DFT results

Mo2FeMgO8 in P1, no. 1 by r²SCAN+U -> volume 11.1 Å³/atom
GaAgSe2 in P-4m2, no. 115 by r²SCAN+rVV10 -> volume 24.4 Å³/atom [observed: GaAgSe2 (I-42d): volume = 24.42 Å³/atom (diffraction)]